Computed values

La6Te4SO (C2/m, no. 12), at a pressure of 8 GPa / DFT (r2SCAN) / calculated band gap 0.00 eV
Ti2N2Se (P-3m1, no. 164), in the unit cell of Hf2N2Se / vdW-DF2 / DOS near EF (about ±0.2 eV) 0.301 states/eV per atom
ordered Hf0.5Ti0.5O2 (Pmc2_1, no. 26) / DFT-PBEsol / lowest zone-centre optic mode frequency (negative when imaginary) 29.49 1/cm / κl,avg (300 K) 3.047 W m-1 K-1 / mean κ_lat of the monoisotopic crystal at T = 300 K 3.050 W m-1 K-1
Ca2CdPd2 (C2/m) / DFT (r2SCAN) / average volume per atom 22.6 A^3/atom
Na2InGaTe4 (I-4) / DFT (r2SCAN) / static dielectric constant ε0 8.8
AgNCS (P2_1/m, no. 11) / rVV10 / formation energy per atom 0.18 eV atom⁻¹ [experiment: AgNCS (C2/c): formation enthalpy 21 kcal/mol]
Ca4H6BrCl (C2/m, no. 12), +1.5% (010) biaxial strain / SevenNet-0 (machine-learned potential) / average volume per atom 15.0 A^3/atom
VTiSn2C4 (P3m1, no. 156) / DFT (r2SCAN) / calculated density 5.620 g/cc / average nearest-neighbor distance 2.038 angstrom / cell length a 3.424 angstrom / c lattice constant 11.19 angstrom / average distance from the V site to its 4 nearest neighbors 2.013 angstrom
AlBP2 (R3m, no. 160), +2.4% shear deformation between [1-100] and [0001] / DFT (LDA) / calculated band gap 0.18 eV
ScPdNiIn (F-43m, no. 216) / MACE-MPA-0 (machine-learned potential) / average volume per atom 16.8 A^3/atom
Pt3Au6ZnHg2 (Cmm2, no. 35) / DFT (LDA) (remark: doubtful: it includes the strain energy of another functional's geometry) / mixing energy relative to PtAu2Zn and PtAu2Hg in the P4mm structure 16.75 meV atom⁻¹
orthorhombic silver aluminate, +3.6% shear deformation between [001] and [010] / hybrid DFT (HSE06) / calculated band gap 2.38 eV [experiment: unstrained AgAlO2 (Pna21): band gap 2.95 eV (powder)]